Simulation summary

According to PET-OMAD-S (machine-learned potential), tetragonal MgAuZn2Se4 in I-42m has a mean atomic volume of 24 Å³/atom.
At the vdW-DF-C09 level, trigonal ZnNiSb2 in P-3m1 shows a mean atomic volume of 20 Å³/atom.
According to r2SCAN, cubic CdZrF6 in Fm-3m has a mean atomic volume of 19 Å³/atom.
At the PBEsol level, monoclinic SrYScTe4 in P2/m shows a mean atomic volume of 35 Å³/atom.
According to HSE12s+SOC, orthorhombic Cr2MoSi in Ama2 has a mean atomic volume of 12 Å³/atom.
At the PBEsol level, Ti2Cr3Mo in R-3m shows a mean atomic volume of 14 Å³/atom.
At the HSE06 level, orthorhombic ScCoMnGe2 in F222 (remark: doubtful) shows a mean atomic volume of 16 Å³/atom.
According to MACE-MPA-0 (machine-learned potential), rhombohedral Ga5Al2SbAs6 in R3m (uniaxial [11-20] strain of +2%) has a mean atomic volume of 25 Å³/atom.
According to OFR2, orthorhombic PdNiGeSi in Pmc2_1 has a mean atomic volume of 14 Å³/atom.
At the PET-OMAD-S+D3(BJ) (machine-learned potential) level, AgCuAl2Se4 in I-4 (at 4 GPa) shows a mean atomic volume of 21 Å³/atom.
At the OFR2 level, trigonal TaNbN in P-3m1 shows a mean atomic volume of 13 Å³/atom.
At the HSE06 level, monoclinic MgAgZn4Al6 in C2/m shows a mean atomic volume of 17 Å³/atom.
At the r2SCAN-L level, γ-TiCu in P4/nmm (biaxial ε∥ = -1.5%, (110) plane) shows a mean atomic volume of 14 Å³/atom. Measurements on unstrained TiCu (P4/nmm) find a volume of 14.22 Å³/atom (diffraction).
According to PBEsol, BeZn3Se4 in I-42m has a mean atomic volume of 21 Å³/atom.
According to HSE06, triclinic MgCdSn2P2As2 in P1 has a mean atomic volume of 27 Å³/atom.
At the r2SCAN-L level, trigonal MgCdHg2S4 in P3m1 shows a mean atomic volume of 25 Å³/atom.
At the r2SCAN level, tetragonal SrTiPt2In in I-4m2 shows a mean atomic volume of 22 Å³/atom.
According to PBEsol, Sc2RuCo in P4/mmm has a mean atomic volume of 15 Å³/atom.
At the optB86b-vdW level, cubic TiNiCuAl in F-43m shows a mean atomic volume of 13 Å³/atom.
According to PET-OMat-S (machine-learned potential), In3AlSbAs3 in Amm2 has a mean atomic volume of 30 Å³/atom.
According to r2SCAN, β-Al2TiO5 in Cmcm (uniaxial [001] strain of +1%) has a mean atomic volume of 10 Å³/atom.
According to SG4, orthorhombic BaMgAu2Sn in F222 has a mean atomic volume of 25 Å³/atom.
According to PBEsol, monoclinic ZnTa2O6 in C2 has a mean atomic volume of 12 Å³/atom. As measured, ZnTa2O6 (Pbcn) has a volume of 11.32 Å³/atom (diffraction).
According to HSE06, monoclinic Hg3SeTe2 in C2 has a mean atomic volume of 32 Å³/atom.